Simulation summary

| formula | space group | case | functional | remark | mean atomic volume [A^3/atom] | measured |
|---|---|---|---|---|---|---|
| La2CoPt3Ge4 | P-4m2 | spins alternating (001) planes | DFT-PBEsol | - | 19 | - |
| monoclinic Ba2LaTaO6 | C2/m, monoclinic | uniaxial strain ∥ [100]: +0.5% | CHGNet 0.3.0 (machine-learned potential) | - | 17 | - |
| Ba4SnGe3O12 | P1 | -1% biaxial strain in the (001) plane | DFT-HSE06 | - | 17 | - |
| monoclinic gallium niobate (GaNbO4) | C2/m, monoclinic | - | DFT-r2SCAN | - | 12 | GaNbO4 (C2): volume 12.59 Å³/atom (diffraction) |
| monoclinic Li3AuZn | C2/c, monoclinic | - | PET-OMat-S (machine-learned potential) | - | 15 | - |
| rock salt hafnium mononitride | - | uniaxial strain ∥ [111]: +1.2% | revTPSS | - | 12 | unstrained HfN (Fm-3m): volume 11.53 Å³/atom (diffraction) |
| orthorhombic LiSb3O4F2 | Amm2, orthorhombic | - | DFT-HSE06 | doubtful: two programs disagree under PBEsol | 16 | - |
| tetragonal Zn2PbTe4 | I-42m, tetragonal | - | DFT-r2SCAN | - | 33 | - |
| rhombohedral La2Te2S | R-3m, rhombohedral | -3% (0001) biaxial strain | r2SCAN+D4 | - | 35 | - |
| monoclinic C4H10N4S2 | P21/c, monoclinic | - | rVV10 | - | 10 | - |
| trigonal Ga2Al2SbAs3 | P3m1, trigonal | - | DFT-PBEsol | - | 24 | - |
| Fe2CoAlC | P4/mmm | at 1.5 GPa | DFT-r2SCAN | doubtful | 11 | - |